First-principles data

MACE-MPA-0 (machine-learned potential) run on Ga2AlInAs3Sb in Cm finished: E_form = -0.28 eV per atom
TM run on HfTi2IrAu2Al3 in Amm2 finished: E_form = -0.60 eV per atom
OFR2 run on Hf2MoC3 in P-3m1 (remark: doubtful: it includes the strain energy of another functional's geometry) finished: E_form = -0.79 eV per atom
DFT (PBEsol) run on KAgPCl6 in C2 finished: E_form = -0.85 eV per atom
r2SCAN meta-GGA run on KLiBe2As2 in P-3m1 finished: E_form = -0.56 eV per atom
MS-B86bl run on Zr2Co in I4/mcm finished: E_form = -0.26 eV per atom [measured: formation enthalpy = -79.19 kJ/mol (298 K, direct synthesis calorimetry)]
SCAN run on Al7As2Sb5 in R3m (remark: doubtful: it includes the strain energy of another functional's geometry) finished: E_form = -0.29 eV per atom
HSE06 hybrid DFT run on Pd2AuSn2 in P3m1 finished: E_form = -0.49 eV per atom
PET-OMat-S (machine-learned potential) run on Mn2FePb in F-43m (remark: not the ground state) finished: E_form = 0.48 eV per atom
PET-OMat-S (machine-learned potential) run on Ga4AlN2As3 in R3m finished: E_form = -0.18 eV per atom
r2SCAN+rVV10 run on Sc2Ga2AlN5 in R3m (remark: doubtful: it includes the strain energy of another functional's geometry) finished: E_form = -1.28 eV per atom
MACE-MPA-0 (machine-learned potential) run on CaLa3Cd4Si4 in C2/m finished: E_form = -0.44 eV per atom
optB88-vdW run on Ag3In3Te5Se in Cm (remark: doubtful: it includes the strain energy of another functional's geometry) finished: E_form = -0.18 eV per atom
r2SCAN+D3(BJ) run on GeAlSbSe in P3m1 finished: E_form = -0.36 eV per atom
PBEsol+D3(BJ) run on Rb4CdP2 in R-3m finished: E_form = -0.31 eV per atom
r2SCAN meta-GGA run on Ag2LiAsTe2Se2 in C2 finished: E_form = -0.26 eV per atom
BEEF-vdW run on Cs2MoOF5 in I4mm finished: E_form = -2.81 eV per atom
r2SCAN meta-GGA run on Cd2PbZnSTe3 in Amm2 finished: E_form = -0.45 eV per atom
r2SCAN meta-GGA run on GdBr2I in Cmcm finished: E_form = -2.07 eV per atom
r2SCAN meta-GGA run on CuAu in P6/mmm finished: E_form = 0.09 eV per atom [measured: CuAu (phase not stated): formation enthalpy = -4.46 kcal/mol (298.15 K)]
HSE06 hybrid DFT run on Ga3Al2P3Sb2 in Imm2 finished: E_form = -0.43 eV per atom
PET-OMAD-S+D3(BJ) (machine-learned potential) run on Ba2Ca4P2SbAs in I4mm finished: E_form = -1.00 eV per atom
r2SCAN meta-GGA run on SrGa2O4 in P21 finished: E_form = -2.45 eV per atom
DFT (PBEsol) run on K2PdBr4 in I4/mmm finished: E_form = -1.29 eV per atom [measured: K2PdBr4 (P4/mmm): formation enthalpy = -908.8 kJ/mol]